Calculated properties

According to hybrid DFT (HSE06), RhIr2Te3Cl3 (C2/m) has a theoretical band gap of 1.7 eV.
At the DFT-PBE level, Nb2FeC (P63/mmc) shows a theoretical band gap of 0.0 eV.
At the hybrid DFT (HSE06) level, K2PdBi2 (Cmcm) shows a theoretical band gap of 0.7 eV.
At the hybrid DFT (HSE06) level, LiLaO2 (I41/amd) shows a theoretical band gap of 4.4 eV.
According to r2SCAN+U, NbVCl4F2 (C2/m) has a theoretical band gap of 1.0 eV.
At the DFT (r2SCAN) level, layered LCO shows a theoretical band gap of 1.9 eV.
At the DD-r2SCANH with spin-orbit coupling level, AgCuBr2 (I-42d) shows a theoretical band gap of 2.5 eV.
According to DFT (r2SCAN), LuAgSn (P-62m) has a theoretical band gap of 0.0 eV.
At the DFT (r2SCAN) level, SnRe2O6 (C2/m) shows a theoretical band gap of 1.0 eV.
According to DFT (r2SCAN), CsKPtP2 (Pc) has a theoretical band gap of 0.0 eV.
At the hybrid DFT (HSE06) level, TiSnO3 (R-3) shows a theoretical band gap of 2.5 eV. As measured, it has a band gap of 1.82 eV (powder, diffuse reflectance).
According to hybrid DFT (HSE06), Ag3VO4 (silver orthovanadate) (Fdd2) has a theoretical band gap of 2.2 eV.
At the hybrid DFT (HSE06) level, thortveitite-type Sc2Ge2O7 (C2/m) shows a theoretical band gap of 6.4 eV.
According to r2SCAN+rVV10, PaNSe (R-3m) has a theoretical band gap of 1.6 eV.
According to DFT (r2SCAN), LiLaMo2O8 (I-4) has a theoretical band gap of 3.9 eV.
At the hybrid DFT (HSE06) level, Sr2Be3O5 (P321) shows a theoretical band gap of 4.8 eV.
At the hybrid DFT (HSE06) level, KAg3HfSe4 (P-43m) shows a theoretical band gap of 2.1 eV.
At the hybrid DFT (HSE06) level, TlMgPS4 (I-4) shows a theoretical band gap of 2.9 eV.
At the DD-r2SCANH level, LiScO2 (lithium scandate) (I41/amd) shows a theoretical band gap of 7.0 eV.
According to hybrid DFT (HSE06), Na4TiS4 (I-42m) has a theoretical band gap of 3.5 eV.
At the hybrid DFT (HSE06) level, TlMgVO4 (P63) shows a theoretical band gap of 5.0 eV.
At the hybrid DFT (HSE06) level, Li3PS4 (lithium orthothiophosphate) (I-42m) shows a theoretical band gap of 4.0 eV.
According to hybrid DFT (HSE06), B3AsO6 (Pnn2) has a theoretical band gap of 5.8 eV.
At the hybrid DFT (HSE06) level, CaCN2 (calcium cyanamide) (I4/mcm) shows a theoretical band gap of 4.1 eV.
At the DFT (r2SCAN) level, Y2MgRu3 (R-3m) shows a theoretical band gap of 0.0 eV.
According to DFT (r2SCAN), Ta6Nb4W2Au3 (Cmmm) has a theoretical band gap of 0.0 eV.
According to DFT (r2SCAN), Lu5Ge3 (P63/mcm) has a theoretical band gap of 0.0 eV.
At the hybrid DFT (HSE06) level, RbBiO2 (C2/c) shows a theoretical band gap of 3.0 eV.
According to DD-r2SCANH with spin-orbit coupling, Ra2LuNbO6 (Fm-3m) has a theoretical band gap of 5.2 eV.
At the hybrid DFT (HSE06) level, SrAl2Te4 (I422) shows a theoretical band gap of 2.1 eV.
According to an optimally tuned hybrid with spin-orbit coupling, KTaCl6 (potassium hexachlorotantalate(V)) (I-4) has a theoretical band gap of 5.6 eV.
According to DFT (r2SCAN), cubic double perovskite Ba2ScTaO6 has a theoretical band gap of 3.6 eV. In experiments on Ba2ScTaO6 (Fm-3m), the band gap is 4.66 eV (powder, diffuse reflectance).